First-principles data

| Compound | Space group | Case | expt. | Theory | Remark | Result |
|---|---|---|---|---|---|---|
| FeAg | P4/mmm | on the lattice of FePt | - | MACE-MPA-0 (machine-learned potential) | - | Hill-averaged shear modulus G_H 64.50 GPa; aggregate Young's modulus Y (VRH) 173.8 GPa; elastic constant C11 278.8 GPa; elastic constant C12 111.5 GPa; elastic constant C13 174.1 GPa; elastic constant C33 226.6 GPa |
| hafnium niobium chromium nitride (Hf3Nb2Cr3N8) | Pm | +1.5% biaxial strain in the (100) plane | - | CHGNet 0.3.0 (machine-learned potential) | - | average volume per atom 10.5 Å³/atom |
| tungsten chromium oxide (WCrO4) | P-421m | +3% biaxial strain in the (110) plane | - | PBE | doubtful: so small a gap may close between the k-points | calculated energy band gap 0.03 eV |
| chalcopyrite-type N2NaP | - | -0.8% biaxial strain in the (001) plane | unstrained N2NaP (I-42d): a = 4.972, c = 6.976 Å (diffraction) | PBEsol | - | a 4.927 angstrom; lattice constant c 7.081 angstrom; crystal density 3.168 g/cm^3; average distance from each atom to its closest neighbor 1.826 angstrom; smallest first-neighbour distance of phosphorus 1.641 angstrom; longest center-to-vertex distance in the P coordination polyhedron 1.641 angstrom |
| aluminum arsenide (AlAs) | - | -1% biaxial strain in the (001) plane | unstrained AlAs (F-43m): volume = 22.67 Å³/atom (diffraction) | PBEsol | - | average volume per atom 23.2 Å³/atom |
| Au-Cd compound Au3Cd | Pm-3m | at 12 GPa | - | AM05 | without LO-TO splitting | highest optical phonon frequency at Γ 178 cm^-1 |
| In7P3Sb4 | R3m | - | - | PET-MAD-S 1.6+D3(BJ) (machine-learned potential) | without LO-TO splitting | highest optical phonon frequency at Γ 320 cm^-1 |
| Hg2SSe | P-4m2 | - | - | PBEsol+D3 | - | average volume per atom 25.8 Å³/atom |